{"compound": "Ga4Al3PAs6", "space_group": "#160", "system": "+1.5% uniaxial strain along [0001]", "method": "DFT (PBEsol)", "lowest optical-branch frequency at the BZ center (negative for an imaginary mode) [cm⁻¹]": 36.00}
{"compound": "Ni2Sn", "space_group": "#129", "method": "MACE-MPA-0 (machine-learned potential)", "E_f [eV per atom]": -0.15}
{"compound": "W2S3Se", "space_group": "#156", "method": "r2SCAN+D3(BJ)", "E_f [eV per atom]": -0.88}
{"compound": "ordered chalcopyrite zinc tin diphosphide", "system": "+1.6% biaxial strain in the (100) plane", "method": "DFT (r2SCAN)", "remark": "without LO-TO splitting", "highest Γ-point phonon frequency [cm⁻¹]": 348}
{"compound": "potassium metaniobate (KNbO3)", "space_group": "#38", "method": "DFT (PBEsol)", "lowest optical-branch frequency at the BZ center (negative for an imaginary mode) [cm⁻¹]": -47.18, "mean clamped-ion dielectric constant": 5.550, "isotropically averaged refractive index n(λ → ∞)": 2.356, "lab value": "electronic permittivity 4.69, refractive index 2.33 (at 633 nm)"}
{"compound": "Sn9Si", "space_group": "R3m", "system": "+3% biaxial strain in the (0001) plane", "method": "DFT (PBEsol)", "V/N [Å3/atom]": 34.7}
{"compound": "HfZrS2Se2", "space_group": "#8", "system": "+3% uniaxial strain along [010], other dimensions held", "method": "r2SCAN+D3(BJ)", "strain-induced change in total energy [meV atom⁻¹]": 8.567, "stress along the uniaxial loading direction (positive for tension) [GPa]": 3.711}
{"compound": "RbKNaP", "space_group": "#186", "method": "PET-OMAD-S (machine-learned potential)", "V/N [Å3/atom]": 31.5}
{"compound": "BaLaTeS", "space_group": "#12", "method": "HSEsol", "density of states within about 0.4 eV of the Fermi energy [states/eV per atom]": 0.363, "highest Γ-point phonon frequency of the simulation cell [cm⁻¹]": 213.8}
{"compound": "trigonal Se", "space_group": "P3121", "method": "r2SCAN+D3(BJ)", "remark": "doubtful: two programs disagree under rev-vdW-DF2", "basal-plane (⊥ c) lattice thermal conductivity at T = 300 K [W/m·K]": 0.806, "lab value": "thermal conductivity 1.3 W/(m K) (in the basal plane, 300 K)"}
{"compound": "BaCuSn3", "space_group": "#107", "system": "+1% biaxial strain in the (100) plane, other dimensions held", "method": "DFT (LDA)", "calculated band gap [eV]": 0.00}
{"compound": "KNaCdS2", "space_group": "#13", "method": "DFT (r2SCAN)", "remark": "doubtful", "directionally averaged hole effective mass (harmonic mean) [m_0]": 2.502}
{"compound": "TiWC2", "space_group": "R3m", "method": "DFT (r2SCAN)", "density of states within about 0.2 eV of the Fermi energy [states/eV per atom]": 0.052}
{"compound": "epsilon-indium(II) selenide", "system": "at 6 GPa", "method": "HSE06+D3(BJ)", "calculated band gap [eV]": 1.44, "lab value": "InSe (P-6m2) at ambient pressure: band gap 1.31 eV (4 K, near-band-edge photoluminescence peak)"}
{"compound": "InAlGa2TeSe3", "space_group": "#8", "system": "-0.8% biaxial strain in the (100) plane", "method": "DFT (LDA)", "calculated band gap [eV]": 0.67}
{"compound": "Ba2Al2O5", "space_group": "#12", "method": "SevenNet-l3i5 (machine-learned potential)", "E_f [eV per atom]": -2.83}
{"compound": "copper zinc tin sulphide (Cu2ZnSnS4)", "space_group": "#82", "system": "+1% uniaxial strain along [001]", "method": "hybrid DFT (HSE06)", "lowest optical-branch frequency at the BZ center (negative for an imaginary mode) [cm⁻¹]": 75.52}
{"compound": "LiYPdSi", "space_group": "#216", "method": "hybrid DFT (HSE06)", "calculated band gap [eV]": 0.70}
{"compound": "TiW2", "space_group": "#227", "method": "AM05", "density of states within about 0.2 eV of the Fermi energy [states/eV per atom]": 0.431, "total-energy difference E − E_P-3m1 [meV atom⁻¹]": 118.1}
{"compound": "HfZrAl4", "space_group": "#216", "method": "DFT (PBEsol)", "density of states within about 0.2 eV of the Fermi energy [states/eV per atom]": 0.356, "Hill-averaged shear modulus GH [GPa]": 99.26, "Young's modulus (Voigt–Reuss–Hill average) [GPa]": 234.3, "elastic modulus C11 [GPa]": 262.8, "elastic modulus C12 [GPa]": 51.94, "elastic modulus C44 [GPa]": 95.36}
{"compound": "VIr2Zn", "space_group": "P4/mmm", "system": "+2% biaxial strain in the (001) plane", "method": "PET-OMat-S (machine-learned potential)", "lowest optical-branch frequency at the BZ center (negative for an imaginary mode) [cm⁻¹]": 80.43}
{"compound": "Hg3STe2", "space_group": "#156", "method": "DFT (r2SCAN)", "lowest optical-branch frequency at the BZ center (negative for an imaginary mode) [cm⁻¹]": 14.73}
{"compound": "TiPt2S6", "space_group": "C2/m", "method": "rVV10", "E_f [eV per atom]": -0.74}
{"compound": "barium silicide (BaSi2)", "space_group": "#191", "system": "-2% biaxial strain in the (11-20) plane", "method": "DFT (PBEsol)", "remark": "without LO-TO splitting", "highest Γ-point phonon frequency [cm⁻¹]": 443, "lab value": "BaSi2 (orthorhombic, Pnma): highest zone-centre phonon 486 cm⁻¹ (film, Raman microscopy)"}